First-principles data

With PBEsol, we obtain for NaSr2SiI (P4mm) (+1% strain applied along the [001] axis) an average volume per atom of 42.4 Å3/atom.

Calculations on NaLiTaNbO6 (R3) with SevenNet-l3i5 (machine-learned potential) yield an average volume per atom of 11.9 Å3/atom.

Calculations on Ti2HfCN2 (Immm) ((100) in-plane biaxial strain of -2.4%) with PET-OMat-S (machine-learned potential) yield an average volume per atom of 10.3 Å3/atom.

Calculations on P2O3 (phosphorus trioxide) (Fd-3m) with LDA yield an average volume per atom of 15.2 Å3/atom. When P2O3 (P21/m) is measured, the volume is 16.60 Å³/atom (diffraction).

Calculations on Cu2ZnSnS4 (I-4) with PBE yield an average volume per atom of 20.4 Å3/atom. Measurements on it find a volume of 20.02 Å³/atom (293 K, diffraction).

Calculations on LaPt5 (P6/mmm) with SevenNet-0 (machine-learned potential) yield an average volume per atom of 19.1 Å3/atom. Experimentally, LaPt5 (P6/mmm) has a volume of 18.42 Å³/atom (diffraction).

Calculations on ZnGeN2 (zinc germanium nitride) (R3m) with PBE+D3 yield an average volume per atom of 11.9 Å3/atom. In the lab, ZnGeN2 (Pna21) shows a volume of 11.40 Å³/atom (diffraction).

With PET-MAD-S 1.6+D3(BJ) (machine-learned potential), we obtain for TiCl4 (titanium(IV) chloride) (P2/c) an average volume per atom of 24.8 Å3/atom. As measured, TiCl4 (P21/c) has a volume of 29.62 Å³/atom (150 K, diffraction).